r2SCAN predicts that Mg2SbAs3 (C2, #5) has a mean atomic volume of 26 A^3/atom.
PBEsol gives MgZnSi2N4 (I-4, #82) a mean atomic volume of 10 A^3/atom.
HSEsol predicts that Ru2CoNi2 (C2/m) (remark: doubtful: the cell isn't fully relaxed) has a mean atomic volume of 12 A^3/atom.
LDA gives Bi3InO (Pm-3m) a mean atomic volume of 24 A^3/atom.
SevenNet-l3i5 (machine-learned potential) gives ScAlIn (F-43m, #216) a mean atomic volume of 24 A^3/atom.
MS-PBEl gives ZrSn3O8 (I-42m, #121) a mean atomic volume of 12 A^3/atom.
HSE06 gives Cs2SnClBr5 (I4mm, #107) a mean atomic volume of 38 A^3/atom.
Experiment gives Bi2Te3 (R-3m) a volume of 33.95 Å³/atom (diffraction). GFN1-xTB (tight binding) gives rhombohedral bismuth telluride (R-3m, #166) a mean atomic volume of 30 A^3/atom.
r2SCAN gives HgSnAsSb (I212121) (remark: doubtful: two programs disagree under PBEsol) a mean atomic volume of 32 A^3/atom.
r2SCAN predicts that Sc4Ir2Au (R-3m, #166) has a mean atomic volume of 19 A^3/atom.
PBEsol predicts that CrPd2 (Fmmm, #69) has a mean atomic volume of 14 A^3/atom.
HSE06 predicts that Hg7S2Se2Te3 (R3m, #160) has a mean atomic volume of 31 A^3/atom.
PET-OMat-S (machine-learned potential) predicts that Cu3AsSe4 (P-43m, #215) (at 1 gigapascals) has a mean atomic volume of 22 A^3/atom.
As measured, NaInS2 (R-3m) has a volume of 20.76 Å³/atom (diffraction). PET-OMat-S (machine-learned potential) predicts that NaInS2 (P-3m1, #164) has a mean atomic volume of 22 A^3/atom.
TM predicts that Ga2BiSb (P-4m2, #115) has a mean atomic volume of 30 A^3/atom.
In the lab, BiSBr (Pnma) shows a volume of 26.00 Å³/atom (diffraction). r²SCAN+D3(BJ) gives bismuth sulfobromide (BiSBr) (P21/m, #11) a mean atomic volume of 30 A^3/atom.